DFT-LDA predicts that Ba2MnFeO6 (space group P4/mmm) has a density of states N(E) averaged over approximately EF ± 0.2 eV of 0.425 states/eV per atom, a spin polarization near EF of 44.35 % and a maximum site-projected spin moment of 2.673 μB.

GGA-PBEsol gives rhombohedral CuNbO3 (space group R-3c) an electron effective mass m* of 0.51 m₀.

GGA-PBEsol predicts that V2NbMoO8 (space group Cmmm) (+1.6% uniaxial strain along [001]) has an a of 6.556 Å, a lattice constant b of 6.678 Å, a unit-cell edge length c of 5.796 Å, a mass density of 5.480 g/cm^3, an average nearest-neighbor distance of 1.947 Å and a min. V–1NN distance of 1.935 Å.

DFT-LDA predicts that ferroelectric lithium metatantalate (space group R3c) (+0.5% [11-20] uniaxial strain) has a volume of 10.2 Å³/atom. Experimentally, unstrained LiTaO3 (R3c) has a volume of 10.57 Å³/atom (293 K, diffraction).

PBE+D3 gives BaCl2 (space group P-62m) a lowest zone-center optical phonon frequency (negative if imaginary) of 37.65 cm-1.

vdW-DF-C09 predicts that tetragonal SnMgO2 (space group P4mm) has a computed min. direct gap of 1.745 eV.

TPSS predicts that monoclinic SnPbSi2O8 (space group Pm) (with the lattice vectors of SnGeSi2O8) has a hole effective mass mh* harmonically averaged over directions of 2.138 m₀.

GGA-PBE gives monoclinic Pd2Ni2GeSi3 (space group Pm) a density of states N(E) averaged over approximately EF ± 0.2 eV of 0.327 states/eV per atom.

r²SCAN predicts that rhombohedral Zn3InGaO6 (space group R3m) has an electron effective mass m* of 0.18 m₀. When Zn3InGaO6 (R-3m) is measured, the electron mass is 0.2 m_e (Seebeck coefficient against carrier density).

r²SCAN gives hexagonal tripotassium bismuthide (space group P6_3/mmc) (with the lattice vectors of K3Sb) a computed min. direct gap of 0.535 eV.

GGA-PBE predicts that ScIn3O6 (space group P-3m1) (-0.8% uniaxial strain along [11-20]) has an a of 3.549 Å, a unit-cell edge length c of 12.57 Å, a mass density of 5.915 g/cm^3, an average nearest-neighbor distance of 2.141 Å, a min. O–1NN distance of 2.043 Å and a longest center-to-vertex distance in the O coordination polyhedron of 2.290 Å.

GLLB-SC predicts that trigonal In2AlN3 (space group P3m1) has a computed energy band gap of 1.14 eV.